We ran DFT (PBE) on TaNbN2 in Pmm2 (+4.5% shear strain between [100] and [001]) and found that its computed VBM–CBM gap is 0.00 eV. We ran DFT (PBEsol) on cubic ZrN (-1% isotropic strain within the (001) plane) (remark: without LO-TO splitting) and found that its top zone-centre optical mode is 529 cm-1. We ran DFT (PBEsol) on BiSbO₄ in P1̄ (under an applied pressure of 5 GPa) and found that its computed VBM–CBM gap is 2.15 eV. When RhPtCuAl in F4̄3m is calculated with SevenNet-0 (machine-learned potential), the V/N is 14.0 A^3/atom. We ran DFT-LDA on Y₂GaAl₂N₅ in R3m and found that its effective mass of electrons is 0.24 m0. When MnFe₂Co₂Ni₇ in Amm2 is calculated with DFT (PBEsol), the E_f is -0.06 eV atom⁻¹. When WSSe in R3m is calculated with optB88-vdW (remark: doubtful: it includes the strain energy of another functional's geometry), the E_f is -0.76 eV atom⁻¹. We ran PBE+D3(BJ) on GeSSe in P3̄m1 (+0.75% isotropic strain within the (0001) plane) and found that its out-of-plane strain normal to (0001) is -0.676 %. When ZnSiN₂ in P3m1 (biaxially strained by +2.4% in the (0001) plane, cell otherwise fixed) is calculated with B3LYP, the computed smallest valence-to-conduction band gap at the same k-point is 2.050 eV. When ordered W₀.₅Mo₀.₅O₃ in Cmmm (under an applied pressure of 5 GPa) is calculated with r2SCAN meta-GGA, the a is 7.323 Å, the unit-cell edge length b is 12.69 Å, the lattice constant c is 7.549 Å, the calculated density is 5.340 g cm⁻³, the mean nearest-neighbour (NN) spacing is 1.886 Å and the shortest O–X distance (X in the first shell) is 1.881 Å. We ran DFT-LDA on Sn₃S₂Se in P3̄m1 and found that its E_f is -0.57 eV atom⁻¹. When α-Zr (uniaxially strained by +2% along [112̄0], zero transverse strain) is calculated with EAM (force field) (remark: without LO-TO splitting), the top zone-centre optical mode is 180 cm-1. When MnFePtNi9 in P4mm (+3.6% shear strain between [110] and [001]) is calculated with DFT (PBE), the computed VBM–CBM gap is 0.00 eV. We ran DFT (PBEsol) on Sc₃CoB₂C₂ in Imm2 (-1% isotropic strain within the (010) plane) and found that its maximum first-shell Co–neighbour separation r_max is 2.093 Å and its out-of-plane strain normal to (010) is 0.899 %. We ran RPBE on MoCu₂Al in F4̄3m and found that its net magnetization is 0.40 μ_B/atom. We ran DFT (PBEsol) on Pt₃PdGe₂Si₂ in Pm (+1% isotropic strain within the (001) plane) and found that its a is 5.756 Å, its unit-cell edge length b is 3.631 Å, its lattice constant c is 5.958 Å, its calculated density is 11.91 g cm⁻³, its mean nearest-neighbour (NN) spacing is 2.457 Å and its shortest Ge–X distance (X in the first shell) is 2.492 Å. We ran MACE-MPA-0 (machine-learned potential) on LaLuO3 in C2/m (-0.75% uniaxial strain along [010]) and found that its V/N is 14.8 A^3/atom. We ran MACE-MPA-0 (machine-learned potential) on ordered NaTa₀.₅Nb₀.₅O₃ in C2 (remark: without LO-TO splitting) and found that its top zone-centre optical mode is 724 cm-1. We ran DFT-LDA on Ga₂Ge₄O₁₁ in P1̄ and found that its harmonic average of the effective mass of holes over crystal directions is 3.718 m0. When a sheet of GaSbSe3 (+1% biaxial strain in its plane) is calculated with DFT (PBE) (remark: doubtful), the density of states within about 0.2 eV of the Fermi energy is 0.247 states/eV per atom. We ran DFT (PBEsol) on rhombohedral perovskite RbGeI₃ (-3% isotropic strain within the (101̄0) plane) and found that its average in-plane stress (tensile positive) is -1.229 GPa. We ran DFT (PBE) on CdSnO3 in Pnma and found that its E_f is -1.40 eV atom⁻¹. We ran optB88-vdW on ZrPtSi in Pnma and found that its V/N is 16.8 A^3/atom. Measurements on it find a volume of 16.17 Å³/atom (295 K, diffraction). We ran r2SCAN meta-GGA on Hg₂NiNb₂O₈ in C2/c and found that its highest spin moment of any atom is 1.700 Bohr magnetons.